Simulation summary

1. tetragonal barium zirconium tin oxide Ba<sub>2</sub>ZrSnO<sub>6</sub> (P4/mmm, no. 123), -1.2% (001) biaxial strain: mBJ electron band mass 0.34 m_e
2. cubic CeO<sub>2</sub>: r2SCAN+rVV10 calculated band gap 2.18 eV [measured: band gap = 3.2 eV (cubic)]
3. B20 OsSi: AM05 bulk modulus B 242 GPa
4. hexagonal MgNiAsCl (P-6m2, no. 187): PBEsol (remark: doubtful) magnetization M 0.21 μ_B/atom
5. trigonal ordered In<sub>0.5</sub>Al<sub>0.5</sub>N (P3m1, no. 156), -1% (0001) biaxial strain: SevenNet-0 (machine-learned potential) mean atomic volume 13.1 A^3/atom
6. rhombohedral ordered Mg<sub>0.75</sub>Hg<sub>0.25</sub>Te (R3m, no. 160): PBE harmonic average of the effective mass of holes over crystal directions 0.203 m_e
7. Ag2CdMg (P4/mmm): PBE D<sub>calc</sub> 7.710 g/cm^3, average nearest-neighbour interatomic distance 2.917 Å, unit cell dimension a 4.597 Å, lattice parameter c 3.592 Å, mean distance d<sub>avg</sub> of the 12 nearest atoms from the Mg site 3.028 Å
8. spinel ZnMn<sub>2</sub>O<sub>4</sub>, +2.4% [001] uniaxial strain: PET-OMat-S (machine-learned potential) (remark: not the ground state) mean atomic volume 11.5 A^3/atom [measured: unstrained ZnMn2O4 (I41/amd): volume = 10.80 Å³/atom (diffraction)]